Calculated properties

crystal	space group	system	method	remark	result	lab value
W2Co2BP	Pmn21	-	PW91	doubtful: it includes the strain energy of another functional's geometry	formation energy -0.41 eV per atom	-
calcite calcium carbonate	R-3c	neutral calcium vacancy (V_Ca), 40-atom simulation cell, with respect to the elemental phases	WC	doubtful: it includes the strain energy of another functional's geometry	formation energy 9.86 eV	-
SnSSe	Cm	freestanding sheet, 2-layer	PBE+D3(BJ)	-	mean distance to the nearest neighbour 2.623 Å; height between the outermost atoms 9.212 Å; mean spacing of the layers 5.937 Å	-
NaNbO3	R3c	(11-20) surface, 10.8 Å film	PBE0@PBE	-	ionization potential 8.11 eV	-
W2MoC3	P-6m2	neutral tungsten antisite on the molybdenum site (W_Mo), 24-atom simulation cell, with respect to the elemental phases	PET-OMAD-S (machine-learned potential)	-	formation energy -0.04 eV	-
Sb4Te5Se	Cm	(010) surface, 6.3 Å film	r2SCAN	-	work function 4.42 eV	-
Ge3Si	P1	-	PBEsol	-	lattice constant a 3.973 Å; lattice constant b 7.944 Å; lattice constant c 8.885 Å	-
GaAl3P2As2	Pm	-	HSE06	-	computed widest gap near the Fermi level 2.115 eV; computed gap between filled and empty levels 2.115 eV	-
rutile-type silicon dioxide	-	neutral oxygen vacancy (V_O), Si-rich case, periodic cell with 24 atoms	PBE	doubtful: it includes the strain energy of another functional's geometry	formation energy 2.35 eV	-
Mg4CdO5	Immm	-	MACE-MPA-0 (machine-learned potential)	-	shear modulus (Hill average) 86.22 GPa; Young's modulus (Hill average) 215.2 GPa; Poisson's ratio (Hill average) 0.248; longitudinal speed of sound in a polycrystal 7.508 km/s; transverse speed of sound in a polycrystal 4.345 km/s; elastic Debye temperature 655.1 K	-
Zr4Co4Bi3Sb	P-43m	-	PBE	-	volume 19.8 Å³ per atom	-
PdNiGe2	Pmn21	(100) face, film thickness 5.3 Å	PBE	-	mean distance to the nearest neighbour 2.387 Å; distance between the film's outermost nuclei 3.603 Å; shortest distance between two atoms 2.331 Å	-
3R-tungsten disulphide	R3m	freestanding sheet, 2-layer	r2SCAN+rVV10	doubtful	ionization potential 5.39 eV	WS2 (R3m): ionisation energy = 5.74 eV (film, 1 layer)
strontium hydride (SrH2)	Fm-3m	(111) face, film thickness 10.2 Å	HSE06@PBE	-	electron affinity 2.19 eV	-
Ir2NiSi6	Immm	(100) face, film thickness 3.9 Å	PET-OMat-S (machine-learned potential)	-	surface energy 1.30 J/m²	-
Y4P3N	Pm-3m	-	PET-OMat-S (machine-learned potential)	-	elastic Debye temperature 435.7 K	-